{"compound": "orthorhombic CoFe", "space_group": "Pnma", "system": "in the CoRh lattice", "method": "DFT-r2SCAN", "calculated bandgap [eV]": 0.00, "expt.": "unstrained CoFe (phase not stated): band gap = 0 eV (metallic, no gap)"}
{"compound": "NaBeAs", "space_group": "P63/mmc", "system": "+2% biaxial strain in the (10-10) plane, other dimensions held", "method": "HSE12s", "calculated bandgap [eV]": 1.91}
{"compound": "hexagonal TaMnC", "space_group": "P-62m", "method": "DFT (LDA)", "density of states within about 0.2 eV of the Fermi energy [states/eV per atom]": 0.569}
{"compound": "NaBiS2", "space_group": "I41/amd", "system": "+1% uniaxial strain along [110], other dimensions held", "method": "MACE-MPA-0 (machine-learned potential)", "strain energy [meV atom⁻¹]": 0.700, "axial stress under uniaxial loading (tensile positive) [GPa]": 0.926}
{"compound": "tetragonal MgPt₄PdSb", "space_group": "P4/mmm", "method": "MACE-MPA-0 (machine-learned potential)", "compression modulus [GPa]": 159}
{"compound": "In3Al5P6As2", "space_group": "R3m", "method": "DFT-r2SCAN", "remark": "doubtful: it includes the strain energy of another functional's geometry", "heat of formation [eV/atom]": -0.55}
{"compound": "monoclinic Li₂HgGeS₃Se", "space_group": "Cm", "method": "PET-OMAD-S (machine-learned potential)", "remark": "without LO-TO splitting", "maximum zone-center phonon frequency (no LO-TO splitting) [cm⁻¹]": 394}
{"compound": "orthorhombic MoCo₃", "space_group": "Pmmn", "method": "EAM (force field)", "remark": "doubtful: it relaxed to a cell whose proportions differ from the given one's by over 8%", "mean atomic volume [Å³ per atom]": 12.1, "expt.": "MoCo3 (P63/mmc): volume = 11.69 Å³/atom (diffraction)"}
{"compound": "monoclinic C₄H₁₂AgN₂O₆", "space_group": "C2/c", "method": "r²SCAN+D3(BJ)", "heat of formation [eV/atom]": -0.63}
{"compound": "tantalum disulfide (TaS₂)", "system": "2D sheet, uniaxial ΔL/L_0 = +1.2% along the in-plane direction orthogonal to a shortest lattice vector", "method": "DFT (LDA)", "work function Φ [eV]": 6.22}
{"compound": "monoclinic C₄H₆", "space_group": "C2/m", "system": "(001) plane strained biaxially by -2.25%, remaining dimensions unchanged", "method": "HSE06+BSE", "exciton binding energy (lowest direct state) [eV]": 2.046, "optical gap (lowest bright exciton) [eV]": 4.397, "refractive index n at 589 nm with electron-hole interaction": 1.771}
{"compound": "monoclinic Sr₂ZrIrO₆", "space_group": "C2/m", "method": "DFT-PBEsol", "remark": "without LO-TO splitting", "maximum zone-center phonon frequency (no LO-TO splitting) [cm⁻¹]": 810}
{"compound": "rhombohedral strontium plumbate (SrPbO₃)", "space_group": "R-3c", "method": "DFT-r2SCAN", "mean atomic volume [Å³ per atom]": 14.8, "expt.": "SrPbO3 (Pnma): volume = 14.54 Å³/atom (diffraction)"}
{"compound": "MgSc2SnO6", "space_group": "R3", "method": "DFT-HSE06", "calculated bandgap [eV]": 5.48}
{"compound": "Pd2NiSn", "space_group": "P4/mmm", "method": "DFT-HSE06", "average Fermi velocity [10⁵ m/s]": 2.587, "polycrystalline shear modulus in the Voigt-Reuss-Hill approximation [GPa]": 66.60, "VRH Young's modulus [GPa]": 176.5, "elastic constant C11 [GPa]": 236.2, "elastic constant C12 [GPa]": 135.1, "elastic constant C13 [GPa]": 132.3}
{"compound": "trigonal HfTi₂S₆", "space_group": "P-31m", "method": "GW (G0W0 from r²SCAN)", "calculated direct gap E_g,dir [eV]": 1.821}
{"compound": "beta-tellurium dioxide", "space_group": "Pbca", "method": "EV93", "calculated direct gap E_g,dir [eV]": 2.630, "expt.": "optical gap = 3.7 eV (optical absorption)"}
{"compound": "cubic tungsten dioxide (WO₂)", "space_group": "Fm-3m", "method": "vdW-DF2", "elastic constant C44 [GPa]": 75.96, "Poisson's ratio (Hill)": 0.388}
{"compound": "triclinic C₈H₁₄O₄", "space_group": "P1", "system": "+0.5% (010) biaxial strain", "method": "MACE-MPA-0+D3(BJ) (machine-learned potential)", "remark": "doubtful: it relaxed to a cell whose proportions differ from the given one's by over 8%", "strain energy [meV atom⁻¹]": 0.027, "average in-plane stress (tensile positive) [GPa]": 0.118}
{"compound": "Ni2PtAl3", "space_group": "P3m1", "system": "+1% biaxial strain in the (10-10) plane", "method": "EAM (force field)", "strain energy [meV atom⁻¹]": 1.441, "average in-plane stress (tensile positive) [GPa]": 1.602}
{"compound": "AuGaSe2", "space_group": "P-4m2", "system": "on the lattice of AgGaSe2", "method": "r²SCAN0", "calculated direct gap E_g,dir [eV]": 0.823}
{"compound": "rhombohedral SnSb₂Te₄", "space_group": "R-3m", "method": "GW (G0W0 from r²SCAN)", "calculated direct gap E_g,dir [eV]": 0.426}
{"compound": "rhombohedral W₂GaC", "space_group": "R-3m", "method": "DFT-r2SCAN", "density [g/cm^3]": 14.23, "average nearest-neighbor distance ⟨d_NN⟩ [angstrom]": 2.307, "cell parameter a [angstrom]": 2.909, "lattice constant c [angstrom]": 21.46, "mean W-site bond distance (CN = 3) [angstrom]": 2.141}
{"compound": "tetragonal NbIr₂Al₅", "space_group": "I4/mmm", "method": "DFT-r2SCAN", "density of states within about 0.2 eV of the Fermi energy [states/eV per atom]": 0.105, "polycrystalline shear modulus in the Voigt-Reuss-Hill approximation [GPa]": 109.8, "VRH Young's modulus [GPa]": 270.7, "elastic constant C11 [GPa]": 318.7, "elastic constant C12 [GPa]": 109.6, "elastic constant C13 [GPa]": 102.7}